{"compound": "Sb2 Se2 Te1", "space_group": "R-3m", "method": "HSE06+D3(BJ)", "theoretical widest gap near the Fermi level [eV]": 0.720, "theoretical gap between filled and empty levels [eV]": 0.720}
{"compound": "Al4 C1 O4", "space_group": "Cmc2₁", "method": "DFT-HSE06", "theoretical widest gap near the Fermi level [eV]": 5.211, "theoretical gap between filled and empty levels [eV]": 5.211}
{"compound": "S5 Se1 Zn6", "space_group": "P31m", "system": "neutral Zn monovacancy (site 1 of 3), 36-atom host supercell", "method": "DFT-PBEsol", "theoretical widest gap near the Fermi level [eV]": 2.058, "theoretical gap between filled and empty levels [eV]": 0.000}
{"compound": "Pb4 S3 Se2 Sn1", "space_group": "Imm2", "method": "DFT-HSE06", "theoretical widest gap near the Fermi level [eV]": 0.535, "theoretical gap between filled and empty levels [eV]": 0.535}
{"compound": "chalcopyrite MgSiP₂", "method": "evGW0@r2SCAN", "theoretical widest gap near the Fermi level [eV]": 1.853, "theoretical gap between filled and empty levels [eV]": 1.853, "lab value": "band gap 2.34 eV (chalcopyrite, UV-vis-NIR transmittance)"}
{"compound": "Al1 N6 Sc4 Y1", "space_group": "Pmmm", "system": "Sn dopant on a Sc site (site 2 of 2), sublattice concentration 1/8", "method": "DFT-PBEsol", "theoretical widest gap near the Fermi level [eV]": 0.402, "theoretical gap between filled and empty levels [eV]": 0.000}
{"compound": "Al2 O3", "space_group": "Pbcn", "system": "Ge dopant on an Al site, sublattice concentration 1/16", "method": "DFT-r2SCAN", "remark": "doubtful: the cell isn't fully relaxed", "theoretical widest gap near the Fermi level [eV]": 3.279, "theoretical gap between filled and empty levels [eV]": 0.796, "lab value": "undoped Al2 O3 (phase not stated): band gap 9.0 eV (approximate)"}
{"compound": "hexagonal InGaO₃", "space_group": "P6₃/mmc", "system": "Al dopant on a Ga site, x_Al = 12.5%", "method": "B3LYP", "theoretical widest gap near the Fermi level [eV]": 3.481, "theoretical gap between filled and empty levels [eV]": 3.481, "lab value": "undoped InGaO3 (β-Ga2O3 type, C2/m): band gap 3.3 eV (approximate)"}
{"compound": "Rb3CrH6", "space_group": "Fm-3m", "system": "Sr substituting for Rb (12-fold site), 1 in 12", "method": "DSH", "remark": "doubtful: the k-mesh, or the interpolation on it, may be too coarse", "theoretical widest gap near the Fermi level [eV]": 4.577}
{"compound": "tetragonal PdS", "system": "In dopant on a Pd site (site 2 of 3), sublattice concentration 1/16", "method": "DFT-HSE06", "theoretical widest gap near the Fermi level [eV]": 0.889, "theoretical gap between filled and empty levels [eV]": 0.000, "lab value": "PdS (P42/m): band gap 1.6 eV (approximate, n-type)"}
{"compound": "As2 Ga1 In5 P4", "space_group": "P3m1", "method": "DFT-r2SCAN", "theoretical widest gap near the Fermi level [eV]": 0.569, "theoretical gap between filled and empty levels [eV]": 0.569}
{"compound": "chalcostibite CuSbS₂", "system": "Ru dopant on a Cu site, sublattice concentration 1/8", "method": "r2SCANh", "theoretical widest gap near the Fermi level [eV]": 0.531, "theoretical gap between filled and empty levels [eV]": 0.531, "net spin moment of the cell [μB]": 1, "largest spin moment on one atom [μB]": 0.637, "lab value": "CuSbS2 (Pnma): optical gap 1.4 eV (taken as an indirect edge, at an unstated temperature, by diffuse reflectance, on a powder)"}
{"compound": "F7 H1 K2 Ti1", "space_group": "P2₁/m", "system": "Bi dopant on a Ti site, sublattice concentration 1/4", "method": "DFT-r2SCAN", "theoretical widest gap near the Fermi level [eV]": 2.688, "theoretical gap between filled and empty levels [eV]": 0.784}
{"compound": "Br1 Cl1 Fr1 I1", "space_group": "R3m", "system": "Se dopant on an I site, sublattice concentration 1/8", "method": "DFT-r2SCAN", "theoretical widest gap near the Fermi level [eV]": 1.586, "theoretical gap between filled and empty levels [eV]": 0.000}
{"compound": "Al1 Cr1 Hf1 Ru1", "space_group": "F-43m", "system": "neutral Ru monovacancy, 32-atom host supercell", "method": "LAK", "theoretical widest gap near the Fermi level [eV]": 0.412, "theoretical gap between filled and empty levels [eV]": 0.412}
{"compound": "Cl1 N3 Pb1", "space_group": "P2₁/m", "method": "DFT-r2SCAN", "theoretical widest gap near the Fermi level [eV]": 3.238, "theoretical gap between filled and empty levels [eV]": 3.238}
{"compound": "Cd2 Hg1 Mg1 Te4", "space_group": "I-42m", "method": "DFT-HSE06", "theoretical widest gap near the Fermi level [eV]": 1.495, "theoretical gap between filled and empty levels [eV]": 1.495}
{"compound": "Pb1 S4 Tl2 Zr1", "space_group": "C2/c", "system": "Br dopant on a S site (1-fold site), x_Br = 6.25%", "method": "DFT-r2SCAN", "theoretical widest gap near the Fermi level [eV]": 1.292, "theoretical gap between filled and empty levels [eV]": 0.000}
{"compound": "Ge1 Se2", "space_group": "Fdd2", "system": "C dopant on a Ge site (site 1 of 2), sublattice concentration 1/12", "method": "DFT-r2SCAN", "theoretical widest gap near the Fermi level [eV]": 1.587, "theoretical gap between filled and empty levels [eV]": 1.587, "lab value": "undoped Ge1 Se2 (amorphous): optical gap 2.2 eV (optical absorption)"}
{"compound": "Sc2C3N6", "space_group": "C2/m", "system": "neutral O interstitial, 33-atom cell", "method": "DD-r2SCANH", "theoretical widest gap near the Fermi level [eV]": 3.675, "theoretical gap between filled and empty levels [eV]": 3.675}
{"compound": "Mn2 S6 Ti1", "space_group": "P-3m1", "method": "HISS", "theoretical widest gap near the Fermi level [eV]": 0.283, "theoretical gap between filled and empty levels [eV]": 0.283, "largest spin moment on one atom [μB]": 3.577}
{"compound": "Al1 As6 Ga4 In1", "space_group": "Pm", "system": "neutral In monovacancy, 48-atom host supercell", "method": "DFT-HSE06", "theoretical widest gap near the Fermi level [eV]": 0.782, "theoretical gap between filled and empty levels [eV]": 0.000}
{"compound": "H6 Ir1 Na1 Ra1", "space_group": "F-43m", "system": "neutral O in an interstitial position, 36-atom host supercell", "method": "TASK", "theoretical widest gap near the Fermi level [eV]": 3.418, "theoretical gap between filled and empty levels [eV]": 0.000}
{"compound": "Al3 Ga2 In3 P8", "space_group": "Cm", "system": "Tl dopant on an In site (site 2 of 3), sublattice concentration 1/6", "method": "M05", "theoretical widest gap near the Fermi level [eV]": 2.899, "theoretical gap between filled and empty levels [eV]": 2.899}